Simulation summary

[r2SCAN+D3(BJ)] 1T-silicon ditelluride (space group P-3m1): N(E) within ~0.2 eV of E_F = 0.417 states/eV per atom, Fermi-surface average of v_F = 4.991 10⁵ m/s
[DFT-PBEsol] Hf3Rh2PdAl3 (space group P-62m): N(E) within ~0.2 eV of E_F = 0.476 states/eV per atom
[r2SCAN+rVV10] trigonal C₃Mo₂Ta₄ (space group P3m1), using the Ta₄Cr₂C₃ cell parameters (remark: doubtful: the average over energy may be far from the value at the Fermi level itself, and can even change the other way): N(E) within ~0.2 eV of E_F = 0.300 states/eV per atom
[DFT-r2SCAN] monoclinic IrMnO₄ (space group P2/m), (100) in-plane biaxial strain of -2% (remark: doubtful): N(E) within ~0.2 eV of E_F = 0.371 states/eV per atom, spin polarization near E_F = 81.92 %, largest atomic spin magnetic moment = 2.757 Bohr magnetons
[DFT-r2SCAN] Cd2Sn2Se3Te (space group P4mm): N(E) within ~0.2 eV of E_F = 0.102 states/eV per atom
[optB88-vdW] Mg4IrPtAl2 (space group P-6m2), at 2 GPa: N(E) within ~0.2 eV of E_F = 0.439 states/eV per atom
[DFT (LDA)] rhombohedral GaY₄Zn₃ (space group R-3m), at p = 3 GPa: N(E) within ~0.2 eV of E_F = 0.974 states/eV per atom
[DFT (LDA)] tetragonal InLa₂Ni₂ (space group P4/mbm): N(E) within ~0.2 eV of E_F = 0.640 states/eV per atom
[HISS] SrAg4Zn (space group P-6m2), +1% biaxial strain in the (0001) plane (remark: doubtful): N(E) within ~0.2 eV of E_F = 0.384 states/eV per atom
[rSCAN] tetragonal NbRu₈ (space group I4/mmm): N(E) within ~0.2 eV of E_F = 1.083 states/eV per atom
[DFT-r2SCAN] Co3Pd5 (space group Pmm2): N(E) within ~0.2 eV of E_F = 0.912 states/eV per atom, spin polarization near E_F = -64.87 %, largest atomic spin magnetic moment = 2.179 Bohr magnetons
[DFT (LDA)] cubic Fe₃Sn (space group Pm-3n): N(E) within ~0.2 eV of E_F = 0.815 states/eV per atom, spin polarization near E_F = -28.80 %, largest atomic spin magnetic moment = 2.373 Bohr magnetons; vs observed: Fe3Sn (P63/mmc): ordered moment = 2.27 μB (single crystal, for Fe, 2 K, SQUID saturation magnetisation per Fe)